DFT results

PBEsol run on NbYPb₂O₆ [#225] finished: volume = 14.4 Å³/atom
SevenNet-l3i5+D3(BJ) (machine-learned potential) run on TiHfSr₂O₆ [#25], uniaxial strain ε = +2% along [010] finished: volume = 13.3 Å³/atom
PBE run on MnNbP [#62] finished: volume = 13.2 Å³/atom
PBE+D3(BJ) run on Al₂ZnSiO₆ [#164] finished: volume = 10.3 Å³/atom
PET-OMat-S+D3(BJ) (machine-learned potential) run on 1T-hafnium disulfide [#164], (0001)-plane biaxial strain: +1.6% finished: volume = 22.0 Å³/atom
r2SCAN run on NiIrTi₂Si₂ [#11] finished: volume = 13.7 Å³/atom
SevenNet-0 (machine-learned potential) run on Mn₄NbTa [#216] finished: volume = 13.3 Å³/atom
GFN1-xTB (tight binding) run on Si₅Ge₃ [#215], (111)-plane biaxial strain: -2.4% finished: volume = 22.1 Å³/atom
PBE run on MgO [Pm-3n] finished: volume = 14.8 Å³/atom; vs lab value: MgO (Fm-3m): volume 9.33 Å³/atom (diffraction)
r²SCAN+D3(BJ) run on Al₂PAs [#160] finished: volume = 21.5 Å³/atom
PBEsol run on ReMg₂B₆ [#191] finished: volume = 9.1 Å³/atom
PBEsol run on Co₈PN [#111] finished: volume = 11.1 Å³/atom